DFT results

Ga2Co (P4/mmm) by HSEsol → calculated bandgap 0.00 eV
PtAg (P4/mmm) by PBEsol → calculated bandgap 0.00 eV
CClN (I4mm), at a pressure of 1.5 GPa by LDA → calculated bandgap 4.30 eV
PbAu4Ca5 (P4/mmm) by r2SCAN → calculated bandgap 0.00 eV
SnGa2Rh2 (P-3m1) by rev-vdW-DF2 → calculated bandgap 0.00 eV
AlY3La4O12 (P-1), -2.4% (100) biaxial strain by evGW@r2SCAN → calculated bandgap 8.28 eV
Al2Co3W3 (R32) by N12 → calculated bandgap 0.00 eV
Ni3Sb2 (Ibam) by r2SCAN → calculated bandgap 0.00 eV
lithium nitrate (LiNO3) (R-3c), uniaxial strain ε = +1.5% along [1-100] by GW (G0W0@PBE) → calculated bandgap 6.76 eV
C18H14N2S4 (P2_1/c), +1% (100) biaxial strain by DD-r2SCANH → calculated bandgap 3.93 eV
NiCo (Pmma), at a pressure of 5 GPa by PBEsol → calculated bandgap 0.00 eV
Nb2HfP (Cmcm), at a pressure of 20 GPa by PBEsol → calculated bandgap 0.00 eV
Cd3Pb2SeTe4 (Immm) by EV93 → calculated bandgap 0.00 eV
Pt2Mo2TiTa3 (I4mm) by HSE06 → calculated bandgap 0.00 eV
BiCuTe (C2/c), lattice parameters set to AuBiTe values by HSE06 → calculated bandgap 0.20 eV
SnSSe (Cmc2_1) by HSE06+D3 → calculated bandgap 1.57 eV [observed: SnSSe (alloy, P-3m1): band gap 1.59 eV (nanostructure, diffuse reflectance)]
CrHfCN (P21/c) by HSE06 → calculated bandgap 0.00 eV
CuCdAs (I4_1md), lattice parameters set to CaCuAs values by HSE06 → calculated bandgap 0.00 eV
PoSe2 (R-3m) by HSE06 → calculated bandgap 0.83 eV
WMo2S4Se2 (P3m1) by HSE06+D3(BJ) → calculated bandgap 1.07 eV
Al3InAs4 (Fmmm) by HSE06 → calculated bandgap 0.00 eV
GeBr3 (R-3), lattice parameters set to GeI3 values by DD-RSH-CAM → calculated bandgap 5.95 eV
BiAlTe (Cmc2_1), lattice parameters set to AlBiSe values by HSE06 → calculated bandgap 0.00 eV
CdBa2As2 (Ibam) by AM05 → calculated bandgap 0.74 eV
germanium tetrafluoride (GeF4) (C2/c) by r2SCAN+D3(BJ) → calculated bandgap 6.59 eV
In4AgTi5 (P4/mmm) by LDA → calculated bandgap 0.00 eV
Ta2S5 (C2/c) by HSE06 → calculated bandgap 1.02 eV
Ti2AlC MAX phase (P63/mmc), +4.5% biaxial strain in the (10-10) plane, other dimensions held by HSE03 → calculated bandgap 0.00 eV [observed: unstrained Ti2AlC (MAX phase, P63/mmc): band gap 0 eV (a metal, no gap)]
Ti2GeAs3 (P-4m2) by HSE06 → calculated bandgap 0.00 eV
Zr2HfCu2S8 (C2/m) by LDA → calculated bandgap 0.00 eV
Zn2Cd5Se3Te4 (Imm2) by HSE06 → calculated bandgap 0.00 eV
barium zincate (BaZnO2) (P3_121), -2.4% equibiaxial strain in (10-10), other strain components zero by r2SCAN → calculated bandgap 3.03 eV